| Compound | Space group | Method | net magnetization [μ_B/atom] | expt. |
|---|---|---|---|---|
| Y4FeTe | Pnma | r2SCAN | 0.00 | - |
| triclinic IS4V | P-1, #2 | r²SCAN+rVV10 | 0.00 | - |
| orthorhombic FFeLiNaO4P | Pnma, #62 | r²SCAN+U | 0.00 | - |
| tetragonal Co2Ge2PdPt | P4mm, #99 | r2SCAN | 0.00 | - |
| tetragonal Ba2Cu3LuO6 | P4/mmm, #123 | r2SCAN | 0.00 | - |
| triclinic AgS14Si2Y6 | P1, #1 | r2SCAN | 0.00 | - |
| NaPu2Cl6 | P42/mnm | r²SCAN+rVV10 | 1.22 | - |
| monoclinic InMnNa2Se4 | P2/m, #10 | r2SCAN | 0.50 | - |
| cubic FeMnRhSi | F-43m, #216 | r2SCAN | 0.00 | - |
| monoclinic Co4InY4 | C2/m, #12 | r2SCAN | 0.00 | - |
| monoclinic Ca2FeMgO12Si4 | C2, #5 | r²SCAN+U | 0.00 | - |
| monoclinic Au6MnZn5 | P2/m, #10 | r2SCAN | 0.00 | - |
| tetragonal CaCuLa2 | P4/mmm, #123 | r2SCAN | 0.00 | - |
| tetragonal Ag2CeLaO2Te2 | P4mm, #99 | r2SCAN | 0.00 | - |
| tetragonal Ba5InSi2 | I4/mcm, #140 | r2SCAN | 0.09 | - |
| Mn2RhPt5 | Pbam | r2SCAN | 1.09 | - |
| monoclinic CdF6W | C2/m, #12 | r²SCAN+U+rVV10 | 0.25 | - |
| rhombohedral Cs4PaSc3Se8 | R-3m, #166 | r²SCAN+rVV10 | 0.00 | - |
| tetragonal Bi2CoTi4 | I4/mcm, #140 | r2SCAN | 0.00 | - |
| Fe2RhGa | F-43m | r2SCAN | 1.40 | - |
| VCrMn2 | P4/mmm | r2SCAN | 0.24 | - |
| orthorhombic As2Mn3 | Cmc21, #36 | r2SCAN | 0.00 | As2Mn3 (C2/m): net moment = 0.198 μB/atom (in a field of 10 kOe, at a low temperature, by magnetometry, on a powder) |
| trigonal NiPdSr6 | P-31c, #163 | r2SCAN | 0.02 | - |
| tetragonal CoLaSrY2 | P4/mmm, #123 | r2SCAN | 0.00 | - |